Computed values

Within PBE, antiperovskite Mn3ZnC (Pm-3m) (no spin) is found to have a volume of 10.8 Å³ per atom.

Nb2Si4C3Ge3 (P3m1) was studied in PET-OMAD-S (machine-learned potential), where its volume equals 16.4 Å³ per atom.

Within SevenNet-l3i5 (machine-learned potential), manganese antimonide (MnSb) (P6_3/mmc) (initial structure: Pnma) is found to have a volume of 20.4 Å³ per atom. Experimentally, it has a volume of 21.42 Å³/atom (diffraction).

GaTaC2 (P6_3mc) was studied in RPBE, where its volume equals 13.9 Å³ per atom.

ordered Ge0.5Si0.5O2 (P-42_1m) (+2.4% (001) biaxial strain) was studied in PET-OMat-S (machine-learned potential), where its volume equals 9.2 Å³ per atom.

PbSnSe3 (R3m) was studied in rev-vdW-DF2, where its volume equals 27.2 Å³ per atom.

HfMoCo4 (F-43m) was studied in PBEsol, where its volume equals 12.2 Å³ per atom.

Pt2Si (I4/mmm) (+1.5% uniaxial strain along [001]) was studied in PBE, where its volume equals 15.9 Å³ per atom. Experiment gives unstrained Pt2Si (I4/mmm) a volume of 15.49 Å³/atom (diffraction).

Within PET-OMat-S (machine-learned potential), WTi3Si4 (Pm) is found to have a volume of 14.6 Å³ per atom.

Within PET-MAD-S 1.6 (machine-learned potential), Ti5SnN6 (C2/m) (+3% (001) biaxial strain) is found to have a volume of 10.5 Å³ per atom.

Within GFN1-xTB (tight binding), hexagonal boron nitride (-1.5% axial strain in the [1-100] direction) is found to have a volume of 9.1 Å³ per atom. Measurements on unstrained BN (P63/mmc) find a volume of 9.04 Å³/atom (diffraction).

Within PET-OMat-S (machine-learned potential), LiPbTiH6 (I-4m2) is found to have a volume of 11.7 Å³ per atom.

Within LDA, Ni6GaSi (P4/mmm) (+2% axial strain in the [110] direction) is found to have a volume of 10.4 Å³ per atom.

Within PBE, Na2La2O3Se (Imm2) is found to have a volume of 22.1 Å³ per atom.

Within MACE-MPA-0+D3(BJ) (machine-learned potential), MgZnNBr (R3m) (at 0.5 GPa) is found to have a volume of 14.3 Å³ per atom.

Within SevenNet-l3i5 (machine-learned potential), SrPb2TeO6 (Fm-3m) is found to have a volume of 15.9 Å³ per atom.

Within PBE, MgFeO3 (R-3) is found to have a volume of 9.7 Å³ per atom.

Within PET-OMAD-S (machine-learned potential), ordered Ga0.25Al0.75Sb (Pmm2) (at 4 GPa) is found to have a volume of 22.0 Å³ per atom.

Within MACE-MPA-0 (machine-learned potential), Li2TaNbO6 (R3) is found to have a volume of 11.0 Å³ per atom.

Within PBE, PtNi4CuAl6 (Pm) (+0.5% axial strain in the [010] direction) is found to have a volume of 12.8 Å³ per atom.

Within PBEsol, Co3Ni2Si10 (C2/m) is found to have a volume of 12.6 Å³ per atom.

ScZnAlC2 (P-4m2) (at 6 GPa) was studied in PBE, where its volume equals 13.0 Å³ per atom.

ZrTi2N3 (P-3m1) was studied in optB88-vdW, where its volume equals 10.5 Å³ per atom.

8H-SiC (P63mc) (+0.75% biaxial strain in the (0001) plane) was studied in PBE, where its volume equals 10.7 Å³ per atom. Experiment gives unstrained SiC (8-layer polytype, P63mc) a volume of 10.34 Å³/atom (diffraction).

Within PBE+D4, ordered GaSe0.5S0.5 (P-6m2) is found to have a volume of 22.7 Å³ per atom.

Within PET-OMat-S (machine-learned potential), Ag2NiGeO4 (Pmm2) (remark: doubtful: it relaxed to a cell whose proportions differ from the given one's by over 8%) is found to have a volume of 12.0 Å³ per atom.

MnZnO3 (R32) (+3% (0001) biaxial strain) was studied in PBEsol, where its volume equals 9.9 Å³ per atom.

Within PBEsol, Fe2Ni3 (R-3m) is found to have a volume of 10.7 Å³ per atom.

Within PET-MAD-S 1.6 (machine-learned potential), příbramite (CuSbSe2) (Pnma) (-2.4% biaxial strain in the (010) plane) is found to have a volume of 23.5 Å³ per atom.

Within r2SCAN+rVV10, cubic perovskite cesium calcium chloride (Pm-3m) (+3% (110) biaxial strain) is found to have a volume of 32.1 Å³ per atom.

Within SevenNet-l3i5 (machine-learned potential), MgZn3O4 (Cm) is found to have a volume of 12.4 Å³ per atom.

Mg2PtPb (P63/mmc) was studied in WC, where its volume equals 20.8 Å³ per atom.